Simulation summary

Q: What does r2SCAN give for HfZrAsP (R3m)?
A: The cell parameter a is 3.704 Å, the c is 19.30 Å, the calculated density is 8.157 g/cm³ and the average nearest-neighbor distance ⟨d<sub>NN</sub>⟩ is 2.619 Å.

Q: What does PET-OMAD-S (machine-learned potential) give for low cristobalite (SiO<sub>2</sub>) (remark: without LO-TO splitting)?
A: The ω<sub>max</sub>(Γ) is 1166 1/cm.
When it is measured, the highest zone-centre phonon is 1196 cm⁻¹ (powder, infrared spectroscopy).

Q: What does HISS give for ScMnCuPt (F-43m)?
A: The total magnetic moment per atom is 1.14 μB/atom.

Q: What does HSE06 give for WHfVO6 (P312) (remark: not the ground state; doubtful: it includes the strain energy of another functional's geometry)?
A: The formation energy is -2.69 eV atom⁻¹.